Calculated properties

HSE06 run on Na4CdAs2 (#166) finished: computed electronic band gap = 1.0 eV
r2SCAN+rVV10 run on orthorhombic distrontium silicide finished: computed electronic band gap = 0.6 eV
HSE06 run on mercurous tungstate (Hg2WO4) (#15) finished: computed electronic band gap = 2.8 eV
HSE06 run on BaMn2P2 (I4/mmm) finished: computed electronic band gap = 1.0 eV
r2SCAN+rVV10 run on LiBe2F5 (#37) finished: computed electronic band gap = 8.7 eV
HSE06 run on ZnB28N28 (#150) finished: computed electronic band gap = 4.6 eV
PBEsol run on thallium magnesium chloride (TlMgCl3) (#221) finished: computed electronic band gap = 4.1 eV
HSE06 run on Ge2ICl3 (#8) finished: computed electronic band gap = 1.7 eV
r2SCAN+rVV10 run on RbK3S3Cl2 (#31) finished: computed electronic band gap = 1.7 eV
DD-r2SCANH with spin-orbit coupling run on double perovskite LiSr2ReO6 (#225) finished: computed electronic band gap = 3.8 eV
HSE06 run on CuAuCl4 (C2/c) finished: computed electronic band gap = 1.0 eV
r2SCAN+U run on LiV2F6 (P42/mnm) finished: computed electronic band gap = 0.0 eV
r2SCAN+rVV10 run on NaCuS (#194) finished: computed electronic band gap = 0.8 eV
r2SCAN+rVV10 run on TlSc(SO4)2 (P-3m1) finished: computed electronic band gap = 4.8 eV
evGW0 run on CdGeP2S6 (R3) finished: computed electronic band gap = 3.1 eV
HSE06 run on K2ThF6 (P-62m) finished: computed electronic band gap = 9.0 eV
r2SCAN+D4 run on AsOBr (P21) finished: computed electronic band gap = 2.2 eV
HSE06 run on Cs2CaH4 (#139) finished: computed electronic band gap = 4.0 eV
DD-r2SCANH with spin-orbit coupling run on Zn6SiO8 (#111) finished: computed electronic band gap = 4.5 eV
HSE06+D3 run on SnBrF (P4/nmm) finished: computed electronic band gap = 2.7 eV
r2SCAN run on ThCoH4 (P21/m), no spin finished: computed electronic band gap = 0.0 eV
HSE06 run on selenium dioxide (SeO2) (#92) finished: computed electronic band gap = 3.9 eV
G0W0 with spin-orbit coupling run on Rb2PtCl2F4 (#139) finished: computed electronic band gap = 4.8 eV
HSE06 run on AgP8I (#6) finished: computed electronic band gap = 1.1 eV
DD-r2SCANH with spin-orbit coupling run on RaBiO2Br (#12) finished: computed electronic band gap = 5.3 eV
r2SCAN run on Pb4B5P5O24 (C2) finished: computed electronic band gap = 3.7 eV
HSE06 run on Cd(HCO2)(OH) (#31) finished: computed electronic band gap = 4.9 eV
HSE06 run on BiTaOF6 (#4) finished: computed electronic band gap = 5.9 eV
r2SCAN run on YThH6 (#200) finished: computed electronic band gap = 0.0 eV
HSE06 run on α-TiNBr (Pmmn) finished: computed electronic band gap = 1.6 eV
r2SCAN run on AuCu3-type LuPd3 finished: computed electronic band gap = 0.0 eV; vs observed: band gap = 0 eV (a metal, no gap)
DD-r2SCANH run on tetragonal potassium azide finished: computed electronic band gap = 7.7 eV